{"compound": "InGa2Al2Sb5", "space_group": "I-4m2", "method": "PBEsol", "computed minimum direct band gap [eV]": 0.278}
{"compound": "HfSn2Se6", "space_group": "R-3, no. 148", "system": "uniaxial strain ε = +3.6% along [11-20]", "method": "r2SCAN", "computed energy band gap [eV]": 0.2}
{"compound": "MgAs2", "space_group": "I4122", "method": "PBEsol+D3(BJ)", "remark": "doubtful: it includes the strain energy of another functional's geometry", "ΔE_f [eV per atom]": -0.2}
{"compound": "Ge2O", "space_group": "P-3m1, no. 164", "method": "PBEsol", "remark": "doubtful: it relaxed to a cell whose proportions differ from the given one's by over 8%", "atomic volume [Å³/atom]": 14}
{"compound": "CdPb4S5", "space_group": "Immm, no. 71", "method": "AK13", "harmonic average of the effective mass of holes over crystal directions [m₀]": 0.339}
{"compound": "Y2Sc2CSn2", "space_group": "I4/mmm", "method": "PBEsol", "atomic volume [Å³/atom]": 22}
{"compound": "Sr4GeS5", "space_group": "I4", "method": "PBEsol", "remark": "without LO-TO splitting", "highest phonon wavenumber at q = 0 (without LO–TO splitting) [cm⁻¹]": 249}
{"compound": "ZrCr5Ga2", "space_group": "P-4m2, no. 115", "method": "r2SCAN", "lowest optical phonon frequency at Γ (imaginary shown as negative) [cm⁻¹]": 126.1}
{"compound": "Mg2CuN2", "space_group": "C2/m", "method": "SevenNet-l3i5 (machine-learned potential)", "lowest optical phonon frequency at Γ (imaginary shown as negative) [cm⁻¹]": 112.2}
{"compound": "GeSe2O6", "space_group": "P21/c", "system": "-1% biaxial strain in the (100) plane", "method": "PBEsol0", "computed minimum direct band gap [eV]": 6.590, "experiment": "unstrained GeSe2O6 (P21/c): band gap = 5.27 eV (powder, optical diffuse reflectance)"}
{"compound": "LaNiCuZn", "space_group": "R3m, no. 160", "method": "LDA", "electronic density of states near the Fermi level (within about 0.2 eV) [states/eV per atom]": 0.705, "Fermi-surface average of v_F [10⁵ m/s]": 4.040}
{"compound": "BaSrNi2Si2", "space_group": "P4mm, no. 99", "method": "vdW-DF3-opt2", "electronic density of states near the Fermi level (within about 0.2 eV) [states/eV per atom]": 0.669}
{"compound": "cubic SnO2", "space_group": "Pa-3, no. 205", "system": "uniaxial strain ε = +1% along [111]", "method": "r2SCAN", "atomic volume [Å³/atom]": 11, "experiment": "unstrained SnO2 (P42/mnm): volume = 11.91 Å³/atom (diffraction)"}
{"compound": "Au2Al", "space_group": "I4/mcm, no. 140", "method": "LDA", "atomic volume [Å³/atom]": 17}
{"compound": "ZnCdSi2As4", "space_group": "I-4, no. 82", "method": "r2SCAN", "harmonic average of the effective mass of holes over crystal directions [m₀]": 0.202}
{"compound": "Sc4C2SbAs", "space_group": "P-6m2, no. 187", "method": "r2SCAN", "ΔE_f [eV per atom]": -1.0}